La2Pt7 (space group R-3m, #166), non-spin-polarized by r²SCAN => atomic volume 19.1 Å^3/atom
VWB2 (space group Amm2, #38) by PBE => atomic volume 9.8 Å^3/atom
Fe3V2O8 (space group P-1, #2) by r²SCAN+U => atomic volume 10.9 Å^3/atom
MgZrAs2 (space group R-3m, #166) by r²SCAN => atomic volume 20.8 Å^3/atom
Cs2SiSe3 (space group C2/m, #12) by r²SCAN => atomic volume 37.8 Å^3/atom
Sr2CoCrO5 (space group Pmc21, #26) by r²SCAN+U => atomic volume 12.9 Å^3/atom
Sr2MnWO6 (space group P21/c, #14) by r²SCAN => atomic volume 12.9 Å^3/atom; vs expt.: volume = 12.92 Å³/atom (diffraction)
TiNbCSe (space group P63mc, #186), non-spin-polarized by PBE => atomic volume 14.1 Å^3/atom
Li2HfV2O5 (space group C2/c, #15) by r²SCAN => atomic volume 9.6 Å^3/atom
NaCo2InS4 (space group P-3m1) by r²SCAN => atomic volume 19.7 Å^3/atom
TcO(SO4)·H2O (space group C2/m) by r²SCAN => atomic volume 12.0 Å^3/atom
NaCoF4 (space group Fdd2, #43) by r²SCAN+U => atomic volume 12.2 Å^3/atom
sodium manganese(III) oxide (NaMnO2) (space group I41/amd, #141) by r²SCAN+U => atomic volume 10.6 Å^3/atom; vs expt.: NaMnO2 (C2/m): volume = 10.70 Å³/atom (diffraction)
AgCa2InSe4 (space group Cmmm) by r²SCAN+rVV10 => atomic volume 24.2 Å^3/atom
CeZr2Si2H (space group P4/mmm, #123) by PBE => atomic volume 18.1 Å^3/atom
Lu2Ti2O5Se2 (space group I4/mmm, #139) by r²SCAN => atomic volume 15.5 Å^3/atom